First-principles data

C18H10Cl2O2S2 in #2 was studied in DD-RSH-CAM, where its theoretical energy gap equals 3.1 eV. In the lab, it shows an optical gap of 2.08 eV (295 K, optical spectroscopy).
Within PBEsol+DMFT, L10 NiFe in #123 (shear strain of +4.5% between the [001] and [110] directions) is found to have a theoretical energy gap of 0.0 eV.
Within PBEsol+U, SrMg2P2O8 in #160 is found to have a theoretical energy gap of 3.6 eV.
Mg2Zn4SeTe5 in #156 (in the Cd2Zn4SeTe5 lattice) was studied in HSE06 hybrid DFT, where its theoretical energy gap equals 1.6 eV.
Within DD-RSH-CAM, C12H12S4 in P21/c (at 8 GPa) is found to have a theoretical energy gap of 2.2 eV.
fcc Ag (+1.5% biaxial strain in (110), no Poisson relaxation) was studied in r2SCAN+D3(BJ), where its theoretical energy gap equals 0.0 eV. As measured, unstrained Ag (Fm-3m) has a band gap of 0 eV (a metal, no gap).
Within GW (G₀W₀@r2SCAN), Ca3CdO4 in #47 is found to have a theoretical energy gap of 3.9 eV.
Nb2GaC MAX phase (+0.5% uniaxial deformation along [0001]) was studied in HSE06 hybrid DFT, where its theoretical energy gap equals 0.0 eV.